{"compound": "orthorhombic ordered K₀.₅Rb₁.₅NiO₂", "space_group": "Amm2", "method": "PBE", "volume [Å³ per atom]": 23.0}
{"compound": "corundum-type gallia", "method": "PBEsol", "volume [Å³ per atom]": 9.7, "measured": "Ga2O3 (C2/m): volume = 10.44 Å³/atom (273 K, diffraction)"}
{"compound": "cubic Cd₃In", "space_group": "Pm-3m", "method": "r²SCAN+D3(BJ)-ATM", "volume [Å³ per atom]": 22.3}
{"compound": "trigonal ordered In₀.₅Ga₀.₅S", "space_group": "P-3m1", "method": "PBE+D3(BJ)", "volume [Å³ per atom]": 23.8}
{"compound": "monoclinic PtSSe", "space_group": "P2₁/m", "method": "PBE+D3(BJ)", "volume [Å³ per atom]": 18.5}
{"compound": "orthorhombic WSnSe₄", "space_group": "Imma", "method": "optB88-vdW", "volume [Å³ per atom]": 27.2}
{"compound": "rhombohedral ordered In₀.₄Al₀.₆As₀.₈Sb₀.₂", "space_group": "R3m", "method": "PBEsol", "volume [Å³ per atom]": 26.2}
{"compound": "orthorhombic distrontium copper trioxide", "space_group": "Immm", "method": "PBE", "volume [Å³ per atom]": 15.0, "measured": "volume = 14.54 Å³/atom (diffraction)"}
{"compound": "monoclinic Al₂Ga₂NAs₃", "space_group": "C2", "method": "PBE", "volume [Å³ per atom]": 19.7}
{"compound": "trigonal Cd₂HgSeTe₂", "space_group": "P3m1", "method": "LDA", "volume [Å³ per atom]": 31.7}
{"compound": "monoclinic Mn₃VAl₂B₄", "space_group": "Cm", "method": "PBEsol", "volume [Å³ per atom]": 9.1}
{"compound": "rhombohedral SrAgCuSi", "space_group": "R3m", "method": "LDA", "volume [Å³ per atom]": 20.2}
{"compound": "alpha-germanium", "method": "LDA", "volume [Å³ per atom]": 21.9, "measured": "volume = 22.64 Å³/atom (298 K, diffraction)"}
{"compound": "tetragonal PdPb₂", "space_group": "I4/mcm", "method": "MACE-MPA-0 (machine-learned potential)", "volume [Å³ per atom]": 24.3, "measured": "volume = 22.95 Å³/atom (diffraction)"}
{"compound": "c-boron nitride", "method": "PET-MAD-S 1.6 (machine-learned potential)", "volume [Å³ per atom]": 5.9, "measured": "volume = 5.91 Å³/atom (diffraction)"}
{"compound": "rock salt caesium chloride", "method": "PBEsol", "volume [Å³ per atom]": 40.9, "measured": "volume = 43.24 Å³/atom (diffraction)"}
{"compound": "orthorhombic Mg₃FeSi₂O₈", "space_group": "Pmc2₁", "method": "PBEsol", "volume [Å³ per atom]": 10.5}
{"compound": "Pt3CoSi4", "space_group": "Cm", "method": "PET-OMat-S (machine-learned potential)", "volume [Å³ per atom]": 14.4}
{"compound": "tetragonal ordered Cs₀.₂₅K₀.₂₅Na₀.₅", "space_group": "P4/mmm", "method": "PBE+D3(BJ)", "volume [Å³ per atom]": 57.8}
{"compound": "tetragonal TaNb₂C₃", "space_group": "I4/mmm", "method": "PET-OMat-S (machine-learned potential)", "volume [Å³ per atom]": 11.4}
{"compound": "monoclinic Y₂ScGaAlN₅", "space_group": "Cm", "method": "PBEsol", "volume [Å³ per atom]": 11.7}
{"compound": "stannite Cu2ZnGeS4", "space_group": "I-42m", "method": "PBEsol", "volume [Å³ per atom]": 18.3}
{"compound": "pyrite-type FeTe2", "space_group": "Pa-3", "method": "PET-OMat-S (machine-learned potential)", "volume [Å³ per atom]": 20.7, "measured": "FeTe2 (Pnnm): volume = 21.44 Å³/atom (diffraction)"}
{"compound": "ScTiN2", "space_group": "P4/mmm", "method": "PBE", "volume [Å³ per atom]": 10.5}
{"compound": "monoclinic Nb₂SeS₃Br₄", "space_group": "Cm", "method": "PBE+D3(BJ)", "volume [Å³ per atom]": 24.1}
{"compound": "orthorhombic ordered Ba₀.₅Sr₁.₅ZrO₄", "space_group": "Amm2", "method": "r²SCAN", "volume [Å³ per atom]": 15.9}
{"compound": "monoclinic Hf₂Zr₃AlN₆", "space_group": "C2", "method": "SevenNet-0 (machine-learned potential)", "volume [Å³ per atom]": 11.7}
{"compound": "orthorhombic ordered Cd₀.₅Zn₀.₅F₂", "space_group": "Cmmm", "method": "PBEsol", "volume [Å³ per atom]": 13.4}
{"compound": "bcc strontium", "method": "r²SCAN", "volume [Å³ per atom]": 55.5, "measured": "Sr (Fm-3m): volume = 56.32 Å³/atom (diffraction)"}
{"compound": "CdHgSSe", "space_group": "P3m1", "method": "Stillinger-Weber (force field)", "volume [Å³ per atom]": 26.4}
{"compound": "tetragonal ordered PbSnTe₀.₅Se₁.₅", "space_group": "I4/mmm", "method": "PBEsol", "volume [Å³ per atom]": 28.8}
{"compound": "monoclinic ordered Ge₀.₅Si₀.₅O₂", "space_group": "C2/m", "method": "SevenNet-0 (machine-learned potential)", "volume [Å³ per atom]": 9.8}